First-principles data

formula  space group  case  theory  remark  result  experiment
cubic ordered Zn0.75Cd0.25Se  #215  -  Stillinger-Weber (force field)  -  bulk modulus 67 GPa  -
GeSb2S2Te2  R3m  -  HSE  -  calculated band gap 1.01 eV  -
rhombohedral ordered AlP0.5As0.25Sb0.25  #160  Se(Sb), 1/4 substitution  PBE+D3  doubtful: it includes the strain energy of another functional's geometry  substitution energy -0.83 eV  -
cubic ordered InSb0.75As0.25  #215  -  MACE-MPA-0 (machine-learned potential)  -  shear modulus (Hill average) 17.79 GPa; Young's modulus (Hill average) 46.91 GPa; elastic constant C11 56.29 GPa; elastic constant C12 36.36 GPa; elastic constant C44 26.23 GPa; Poisson's ratio (Hill average) 0.318  -
(11-20)-oriented rhombohedral ordered Cd0.5Zn0.5Se surface  #160  thickness t = 4.1 Å  HSE06@PBE  -  electron affinity 3.44 eV  -
rhombohedral ordered MgGa0.5Al1.5O4  #166  neutral v(Al), 28 atoms/cell  r²SCAN+D3(BJ)  -  net spin moment of the cell 3 μB; largest spin moment on one atom 0.486 μB  -
hexagonal NbPbS2  #194  I(S), 1/16 substitution  r²SCAN  -  density of states within about 0.4 eV of the Fermi level 0.272 states/eV per atom  -
RuCoPd2Si8  P2/m  neutral Si vacancy (next to 2 Co, 1 Pd, 1 Ru and 6 Si), 24-atom cell  LDA  -  mean outward shift of the defect site's first shell of neighbours -0.008 Å; largest shift of a host atom 0.161 Å  -
Co3Pt  Pm-3m  -  r²SCAN  -  calculated band gap 0.00 eV  -
HfZrS3Se  Pm  sheet, 2 layers  PBE+D3(BJ)  -  electron affinity 5.25 eV  -
tetragonal VTaC2  #123  -  GGA-PBEsol  -  density of states within about 0.4 eV of the Fermi level 0.496 states/eV per atom  -
(111)-oriented L12 PtNi3 surface  #221  thickness t = 6.2 Å  MEAM (force field)  -  surface energy 1.61 J/m²  -
cubic Ca4SeO3  #221  -  MACE-MPA-0 (machine-learned potential)  -  volume 17.9 Å³ per atom  -
(11-20)-oriented hexagonal diamond Si surface  -  H-terminated 3.8 Å slab  r²SCAN  -  ionization energy 5.82 eV  -
thortveitite-type In2Ge2O7  C2/m  (110) surface, 5.2 Å film  vdW-DF2  -  electron affinity 6.15 eV  -
(010)-oriented orthorhombic InSc2N3 surface  #71  thickness t = 4.5 Å  LDA  -  electron affinity 3.07 eV  -
ilmenite NaSbO3  R-3  -  GGA-PBE  -  lattice constant a 5.385 Å; lattice constant c 16.26 Å; density 4.703 g/cm³; mean distance to the nearest neighbour 2.081 Å; shortest distance between two atoms 2.015 Å  a = 5.33, c = 15.98 Å (E2_2 (ilmenite type)), density 4.82 g/cm³ (brizziite, specific gravity)
(001)-oriented beta-FeB surface  #62  thickness t = 7.9 Å  GGA-PBE  -  magnetic moment 0.83 μB per atom  -
W3MoO12  P4mm  Ta substituting for W (site 3 of 3), 1 in 6  GGA-PBE  -  calculated gap between filled and empty levels 0.000 eV  -
(001)-oriented monoclinic YNbO4 surface  #13  thickness t = 5.3 Å  GGA-PBE  -  ionization energy 7.06 eV  -
orthorhombic Bi2Se3  #62  -  PBE+D3(BJ)  -  lattice constant a 11.65 Å; lattice constant b 4.119 Å; lattice constant c 11.43 Å  a = 11.83, b = 4.09, c = 11.62 Å (diffraction, on the paper's own axes)
rock-salt SnSb  -  Si(Sb), 1/16 substitution  revPBE  doubtful: it includes the strain energy of another functional's geometry  substitution energy 1.00 eV  -
tetragonal ordered Hf0.5Zr0.5SiO4  #119  Ti(Si) (site 1 of 2), 1/6 substitution  SevenNet-0 (machine-learned potential)  -  substitution energy 0.13 eV  -
(11-20)-oriented trigonal Cs2NaBr3 surface  #164  thickness t = 7.1 Å  PET-OMat-S (machine-learned potential)  -  surface energy 0.13 J/m²  -